- rutile-type zirconium oxide: DFT (PBE) cell volume per atom 13.0 Å^3/atom [measured: ZrO2 (P21/c): volume = 11.88 Å³/atom (diffraction)]
- FeMnNi5Pt (P4/mmm, tetragonal), ε_biax = -0.5% in the (100) plane: DFT (PBEsol) magnetization M 1.22 μ_B/atom
- lead(II) telluride, two-dimensional crystal: hybrid DFT (HSE06) E_vac − E_CBM 4.10 eV
- MoVS4 (P-6m2), +1% uniaxial strain along [1-100]: PBE+D3(BJ) lattice parameter along the a axis 3.165 Å, c lattice constant 11.80 Å, mass density 4.491 g/cm3, mean nearest-neighbour distance 2.369 Å, shortest V–X distance (X in the first shell) 2.342 Å, longest V bond length in the first coordination shell 2.350 Å
- ordered In0.5Al0.5SnO3 (R3, rhombohedral), ε_biax = +0.5% in the (0001) plane: PET-OMat-S+D3(BJ) (machine-learned potential) cell volume per atom 12.6 Å^3/atom
- lanthanum niobate (P2/c, monoclinic): DFT (r2SCAN) elastic Debye temperature θD 431.1 K
- B1 strontium telluride, ε_biax = +3% in the (001) plane: DFT (PBEsol) cell volume per atom 38.1 Å^3/atom
- F6FeK3 (Fm-3m, cubic): PET-OMat-S (machine-learned potential) cell volume per atom 17.8 Å^3/atom